DFT results

DFT-r2SCAN gives a neutral arsenic antisite on the indium site (site 4 of 5) in In5AlAs6 (space group C2, no. 5) (36-atom cell, chemical potentials of the pure elements) an E_f of 2.10 eV.

PBEsol+U predicts that the (11-20) surface of SrNiF6 (space group R-3m, no. 166) (thickness t = 3.6 Å) has an ionisation energy of 8.67 eV.

PBEsol+DMFT predicts that V2AlN (space group P6_3/mmc, no. 194) has a maximum long-time d-shell magnetic moment in the paramagnetic phase of 0.240 μB and a maximum short-time (τ = 0) d-shell moment of 1.841 μB.

DFT-PBEsol gives rhodium replacing zirconium (8-fold site) in Zr3GeO8 (space group I-42m, no. 121) (1 in every 6 substituted) a substitutional energy of 11.21 eV.

SCAN+rVV10 gives D019 MoIr3 a N(E) within ~0.4 eV of EF of 0.553 states/eV per atom.

DFT-HSE06 gives the (001) surface of Al2VO5 (space group Cmcm, no. 63) (thickness t = 14.3 Å) an ionisation energy of 7.43 eV.

r²SCAN+D3(BJ) gives antimonselite (antimony triselenide) an average volume per atom of 27.6 Å^3/atom. Experiment gives Sb2Se3 (Pnma) a volume of 26.92 Å³/atom (diffraction).

WC predicts that chlorine replacing oxygen in Ba2RuInO6 (space group Fm-3m, no. 225) (1 in every 18 substituted) (remark: not the ground state; doubtful: it includes the strain energy of another functional's geometry) has a substitutional energy of 2.09 eV.